DFT results

- TiCo2Pt (P4/mmm): EAM (force field) (remark: doubtful: it relaxed to a cell whose proportions differ from the given one's by over 8%) bulk elastic modulus 194 GPa
- Ge5Si (P3m1): HSE06 computed direct gap E_g,dir 1.129 eV
- SnGeSeTe (P21/m), +2% uniaxial strain along [010]: rVV10 min. optical phonon freq. at Γ (imag. as negative) 21.69 cm^-1
- ZnTl2SnSb4 (I-42m): HISS mean atomic volume 33.5 Å³/atom
- CsKRb2Mg4P4 (I4mm): PBEsol CBM effective mass 0.18 m0
- Cs2ZrBr3Cl3 (P1): HSE06 computed band gap 4.15 eV
- GeO2 (C2/m): PET-MAD-S 1.6 (machine-learned potential) mean atomic volume 9.8 Å³/atom; vs measured: GeO2 (P42/mnm): volume 9.20 Å³/atom (diffraction)
- Rb2CdThSe4 (P2/m): r2SCAN min. optical phonon freq. at Γ (imag. as negative) 38.84 cm^-1, average ε_∞ 5.213, orientationally averaged refractive index in the long-wavelength limit 2.283